## CoNi<sub>2</sub>Ge<sub>6</sub> (space group P-3m1)
PBE results
density: 7.220 g/cm3
mean NN distance: 2.461 Å
a-axis length: 4.048 Å
lattice parameter c: 9.918 Å
mean first-shell distance at the Ge site: 2.600 Å

## MoSeTe (space group P3m1), P3m1 order with 7% unlike pairs
rev-vdW-DF2 results
density: 7.291 g/cm3
mean NN distance: 2.627 Å
a-axis length: 3.423 Å
lattice parameter c: 27.16 Å

## NaAu<sub>2</sub>N (space group P4/mmm)
PBEsol results
wavenumber of the lowest-lying optical phonon at the Brillouin zone centre (negative if imaginary): -140.9 1/cm

## Zr<sub>3</sub>Si<sub>3</sub>N<sub>8</sub> (space group R3), +1.6% strain applied along the [0001] axis
HSE06@PBE results
calculated band gap E<sub>g</sub>: 3.8 eV

## PbTiO3 (space group Pm-3m), on the lattice of PbZrO3
RPBE results
remark: doubtful
average electron effective mass: 0.77 m₀

## wurtzite AlSb (space group P63mc)
LDA results
directionally averaged hole effective mass (harmonic mean): 0.193 m₀
G<sub>Hill</sub>: 31.49 GPa
VRH Young's modulus: 79.65 GPa
elastic tensor component C<sub>11</sub>: 102.8 GPa
elastic tensor component C<sub>12</sub>: 37.65 GPa
lab value: AlSb (F-43m): hole mass 0.39 m_e, shear modulus 33 GPa (polycrystal, 298 K); AlSb (zincblende, F-43m): Young's modulus 79.4 GPa (isotropic polycrystal average)

## SnSi<sub>2</sub>Ge<sub>3</sub> (space group Imm2), -1% strain applied along the [010] axis
SevenNet-l3i5 (machine-learned potential) results
wavenumber of the lowest-lying optical phonon at the Brillouin zone centre (negative if imaginary): 74.09 1/cm

## TaCu (space group P-6m2)
MACE-MPA-0 (machine-learned potential) results
G<sub>Hill</sub>: 17.24 GPa
VRH Young's modulus: 49.61 GPa
elastic tensor component C<sub>11</sub>: 178.0 GPa
elastic tensor component C<sub>12</sub>: 172.2 GPa
elastic tensor component C<sub>13</sub>: 71.28 GPa
elastic tensor component C<sub>33</sub>: 234.3 GPa

## ScAlO3 (space group P63/mmc)
MACE-MPA-0+D3(BJ) (machine-learned potential) results
remark: without LO-TO splitting
ω<sub>max</sub>(Γ): 773 1/cm

## SrZrTe6, sheet
PBEsol results
a-axis length: 4.298 Å
mean NN distance: 3.067 Å
height difference Δz between the highest and lowest atoms: 9.143 Å
minimum distance from Zr to its nearest neighbors: 2.953 Å
longest Zr bond length in the first coordination shell: 3.178 Å

## rock-salt TiN (space group Fm-3m), +2% biaxial strain in the (001) plane
PBE results
cell volume per atom: 10 Å³/atom
lab value: unstrained TiN (Fm-3m): volume 9.51 Å³/atom (diffraction)

## TaNbCN (space group R3m), -2% (10-10) biaxial strain
PBE results
electronic DOS in a window of about ±0.2 eV centered on the Fermi energy: 0.299 states/eV per atom
average v<sub>F</sub>: 7.712 10⁵ m/s
total energy per atom referenced to zero strain: 17.03 meV per atom
average in-plane normal stress (+ tensile, − compressive): -12.37 GPa

## V<sub>3</sub>MoSe<sub>6</sub>Te<sub>2</sub> (space group Pm)
rev-vdW-DF2 results
magnetic moment: 0.1 μB/atom

## Sn<sub>4</sub>C<sub>3</sub>Ge (space group Amm2)
MACE-MPA-0 (machine-learned potential) results
G<sub>Hill</sub>: 38.88 GPa
VRH Young's modulus: 104.8 GPa

## CsCl-type CsAu (space group Pm-3m), +2% uniaxial deformation along [110], cell otherwise fixed
PET-OMAD-S (machine-learned potential) results
total energy per atom referenced to zero strain: 1.144 meV per atom
tension-positive uniaxial stress: 0.503 GPa

## GaTe, sheet, +3% uniaxial strain in its plane, at right angles to a shortest lattice vector, other dimensions held
PET-MAD-S 1.6+D3(BJ) (machine-learned potential) results
remark: without LO-TO splitting
ω<sub>max</sub>(Γ): 288 1/cm